Calculated properties

compound, space group, case, theory, computed energy band gap [eV], expt.
magnesium silicon nitride (MgSiN2), P3m1, "+1.5% biaxial strain in (0001), no Poisson relaxation", GW (G₀W₀@PBE), 2.53, "unstrained MgSiN2 (wurtzite-type superstructure, orthorhombic, Pna21): band gap = 5.6 eV (powder, X-ray absorption and emission spectroscopy)"
InGaAl2Se6, P-3m1, +3% biaxial strain in the (10-10) plane, vdW-DF-cx, 0.00, -
Ge5SiN8, F-43m, -1% equibiaxial strain in (001), HSE06@PBE, 2.98, -
In3GaTe4, P3m1, -, HSE06@PBE, 0.60, -
Mn2BiBr, R3m, -, PBEsol, 0.00, -
Rb4GaVF12, P-3m1, -, r2SCAN, 1.42, -
Ag5FBr4, I4/mmm, at 1.5 GPa, r2SCAN, 0.55, -
tistarite (titanium(III) oxide), -, -, PW91, 0.00, "band gap = 0.1 eV (corundum, approximate, low-temperature insulating phase)"
2H-tin disulfide, P-3m1, -1.6% equibiaxial strain in (0001), LDA (VWN)+SOC, 1.17, SnS2 (P-3m1): band gap = 2.2 eV (n-type)
SiC, P-6m2, -, SCAN, 0.95, "SiC (phase not stated): band gap = 2.3 eV (298 K, one of two polymorphs)"
W3MoS8, Pmm2, +1.6% biaxial strain in the (010) plane, HSE06@PBE, 1.26, "Mo0.25W0.75S2 (alloy, P63/mmc): optical gap = 1.9 eV (1 layer, reflectance contrast at room temperature)"
Ge2SbInTe5, P3m1, ordered P3m1 structure with 40% unlike-atom pairs, r2SCAN+rVV10, 0.00, -